crystal; symmetry; case; theory; remark; result; experimental value
ordered In0.75Al0.25As0.75Sb0.25; Pmm2, no. 25; neutral aluminum-on-antimony antisite defect (Al_Sb), 32-atom host supercell; optB86b-vdW; doubtful: the moment doesn't fit the electron count, so bands are partly filled on this k-mesh; "total magnetic moment per cell 0.833 μ_B; highest spin magnetic moment among all atomic sites 0.055 μ_B"; -
α-Sr2VO4; I4/mmm, no. 139; -; DFT-r2SCAN; -; "lattice parameter along the a axis 3.796 angstrom; unit-cell parameter c 12.70 angstrom"; a = 3.839, c = 12.548 Å (powder, 305 K, synchrotron XRD)